Formula  Space group  Case  Method  Remark  Result  measured
Fe4 Lu1 Y1  F-43m, #216  -  PET-OMat-S (machine-learned potential)  -  energy of formation -0.10 eV/atom  -
Br2 H1 K1 Mg1  Pmmm, #47  -  DFT-PBEsol  -  bulk modulus 30 GPa  -
K2Au2GeSe4  Fddd  -  SevenNet-l3i5+D3(BJ) (machine-learned potential)  without LO-TO splitting  top optical phonon 253 cm-1  -
Ge1 Mg2 O6 Si1  R3, #146  -  MACE-MPA-0 (machine-learned potential)  -  shear modulus (Hill average) 105.6 GPa; Young's modulus (Hill average) 263.9 GPa; elastic constant C11 372.1 GPa; elastic constant C12 131.6 GPa; elastic constant C13 70.48 GPa; elastic constant C33 309.6 GPa  -
Cr2MoO9  Cmmm  -  DFT-PBE  -  density 3.475 g/cm³; mean distance to the nearest neighbour 1.823 Å; lattice constant a 7.025 Å; lattice constant b 12.62 Å; lattice constant c 3.707 Å; mean distance from the Cr site to its 6 nearest neighbours 1.823 Å  -
Ba1 O6 Sr1 Zr2  Pmm2, #25  -  SevenNet-0 (machine-learned potential)  without LO-TO splitting  top optical phonon 734 cm-1  -
Mo1 S1 Se1  P-3m1, #164  -  MACE-MPA-0+D3(BJ) (machine-learned potential)  -  volume 19.0 Å³/atom  -
Bi1 Sb3 Te6  R3m, #160  -3.6% [1-100] uniaxial strain, lateral dimensions fixed  PBE+D3(BJ)  -  calculated band gap 0.00 eV  unstrained Bi1 Sb3 Te6 (alloy, R-3m): band gap = 0.17 eV (FTIR absorption edge)
δ-WN  P-6m2, #187  -1.2% (0001) biaxial strain  DFT-PBE  -  density of states within about 0.2 eV of the Fermi level 0.519 states/eV per atom; mean Fermi velocity 7.075 10⁵ m/s; energy relative to the unstrained cell 5.473 meV/atom; mean in-plane stress, positive in tension -7.349 GPa  -
SrCaZrTiO6  I-4  -1% uniaxial strain along [100]  DFT (LDA)  -  lattice constant c 8.004 Å; density 5.053 g/cm³; mean distance to the nearest neighbour 2.052 Å; shortest distance from Ti to its first shell of neighbours 1.929 Å; longest distance from Ti to its first shell of neighbours 1.946 Å; mean transverse strain 0.264 %  -
Ni2SiO4 spinel  -  FM state  WC  -  energy of formation -1.53 eV/atom  Ni2SiO4 (spinel, Fd-3m): formation enthalpy = -328 kcal/mol (298 K)
Al1 C4 Si1 Ta6  P-6m2, #187  -  MACE-MPA-0 (machine-learned potential)  -  volume 12.9 Å³/atom  -
Cd1 Mn1 S1 Se1  Cm, #8  (001) in-plane biaxial strain of -1.5%, no out-of-plane cell relaxation  DFT-PBEsol  -  net moment 1.25 μB/atom  -
Cu2 Pt3  P-3m1, #164  -  EAM (force field)  -  lowest optical phonon at the zone centre (negative if imaginary) 75.41 cm⁻¹  -
O5 Ta2  Pmm2, #25  -1.6% [010] uniaxial strain  DFT-PBE  -  calculated band gap 2.06 eV  unstrained O5 Ta2 (phase not stated): band gap = 4.0 eV (approximate)
Al1 N8 Sc4 Y3  Pmmm, #47  -  r2SCAN+D3(BJ)  -  lowest optical phonon at the zone centre (negative if imaginary) 64.08 cm⁻¹  -
PbCd4Se5  Imm2  +1.5% biaxial strain in the (010) plane, other dimensions held  DFT-PBE  -  mean electron mass 0.79 m_e  -
Ag1 Ga1 Nd2  P4/mmm, #123  6 GPa  MACE-MPA-0 (machine-learned potential)  -  volume 23.7 Å³/atom  -
W2MoN3  P-6m2  -  DFT-PBEsol  -  density of states within about 0.2 eV of the Fermi level 0.524 states/eV per atom; shear modulus (Hill average) 171.9 GPa; Young's modulus (Hill average) 448.9 GPa; elastic constant C11 674.9 GPa; elastic constant C12 197.4 GPa; elastic constant C13 251.3 GPa  -
Co3 N1 Zn1  Pm-3m, #221  -  DFT-PBE  -  density 8.112 g/cm³; mean distance to the nearest neighbour 2.027 Å; lattice constant a 3.743 Å; mean distance from the Co site to its 2 nearest neighbours 1.872 Å  a = 3.764 Å
Cs1 Mo2 O8 V1  P-3m1, #164  -  PET-OMat-S (machine-learned potential)  -  volume 20.1 Å³/atom  volume = 18.45 Å³/atom (diffraction)
Bi2 Fe1 O6 Ru1  C2/m, #12  -  DFT-r2SCAN  -  shortest distance from Fe to its first shell of neighbours 1.970 Å; longest distance from Fe to its first shell of neighbours 2.008 Å  -
Cs1 Hg1 Sb1  P63/mmc, #194  -  PET-MAD-S 1.6+D3(BJ) (machine-learned potential)  -  bulk modulus 23 GPa  -
stannite Cu2CdSnS4  I-42m  -  DFT-PBE  -  volume 22.2 Å³/atom  -
GeZrO4  P-4m2  -  HSE06@PBE  -  calculated smallest direct gap 2.342 eV  -
rutile SnO2  P42/mnm  +1.6% uniaxial strain along [001]  MACE-MPA-0 (machine-learned potential)  -  energy relative to the unstrained cell 2.531 meV/atom; uniaxial stress, positive in tension 4.024 GPa  -
ZnInAlO4  Imma  -  DFT-PBE  -  density 5.591 g/cm³; mean distance to the nearest neighbour 1.993 Å; lattice constant a 5.987 Å; lattice constant b 6.199 Å; lattice constant c 8.680 Å; mean distance from the Zn site to its 4 nearest neighbours 2.042 Å  -
FeCoPtNi  Pmmm  -  MACE-MPA-0 (machine-learned potential)  -  energy of formation -0.14 eV/atom  -
Ca2ZrTiO6  Fm-3m  -  DFT (LDA)  -  calculated band gap 2.40 eV  -
D019 Fe3Sn  -  -  DFT-PBE  -  volume 13.9 Å³/atom  volume = 13.98 Å³/atom (diffraction)
ordered Cd0.5Zn0.5Se  P3m1, #156  -  MACE-MPA-0 (machine-learned potential)  -  energy of formation -0.66 eV/atom  -
Br3 Cs1 Sr1  Pnma, #62  -2.25% [010] uniaxial strain  DFT-HSE06  -  calculated band gap 5.94 eV  -